We ran DFT (PBEsol) on Cs$_2$MgPbCl$_6$ (space group Fm$\bar{3}$m, No. 225) and found that its average volume per atom is 29.9 Å^3/atom.
We ran BEEF-vdW on Hf3STe5 (space group P3m1) and found that its average volume per atom is 31.1 Å^3/atom.
When LaHgSi (space group P6$_3$/mmc, No. 194) is calculated with DFT (LDA), the average volume per atom is 23.5 Å^3/atom.
When CsLiZnO2 (space group I-4m2) is calculated with DFT (r2SCAN), the average volume per atom is 15.2 Å^3/atom.
When ZnTe (space group P$\bar{3}$m1, No. 164) is calculated with r2SCAN+rVV10, the average volume per atom is 28.4 Å^3/atom. Experiment gives ZnTe (F-43m) a volume of 28.08 Å³/atom (diffraction).
We ran hybrid DFT (HSE06) on Mn$_3$Co$_4$Sn (space group I4/mmm, No. 139) (remark: doubtful) and found that its average volume per atom is 14.2 Å^3/atom.
We ran vdW-DF-C09 on ordered Sn$_{0.5}$Ge$_{0.4}$Si$_{0.1}$ (space group Imm2, No. 44) (at 4 GPa) and found that its average volume per atom is 27.1 Å^3/atom.
We ran DFT (PBEsol) on monoclinic AlNbO$_4$ (space group C2/m, No. 12) (+2% biaxial strain parallel to (001)) and found that its average volume per atom is 12.1 Å^3/atom.
We ran r2SCAN+rVV10 on BSe (space group P$\bar{3}$m1, No. 164) and found that its average volume per atom is 16.5 Å^3/atom.
We ran rev-vdW-DF2 on BaAuGe$_3$ (space group I4mm, No. 107) and found that its average volume per atom is 23.8 Å^3/atom.
When ordered In$_{0.75}$Ga$_{0.25}$Se$_{0.75}$S$_{0.25}$ (space group R3m, No. 160) (at 2 GPa) is calculated with DFT (LDA), the average volume per atom is 24.9 Å^3/atom.
We ran r2SCAN+D3(BJ) on Zr$_3$PtS$_4$Se$_2$Te$_2$ (space group P1, No. 1) and found that its average volume per atom is 24.7 Å^3/atom.
We ran DFT (PBEsol) on TiRu$_2$Al$_3$ (space group P4/mmm, No. 123) and found that its average volume per atom is 14.1 Å^3/atom.
We ran DFT (r2SCAN) on ordered AlP$_{0.25}$As$_{0.5}$Sb$_{0.25}$ (space group R3m, No. 160) and found that its average volume per atom is 23.8 Å^3/atom.
We ran DFT (PBEsol) on A-type Y2O3 (space group P-3m1) and found that its average volume per atom is 13.3 Å^3/atom. As measured, Y2O3 (Ia-3) has a volume of 14.81 Å³/atom (diffraction).
We ran rSCAN on Cu$_3$AuI$_4$ (space group P$\bar{4}$3m, No. 215) and found that its average volume per atom is 28.8 Å^3/atom.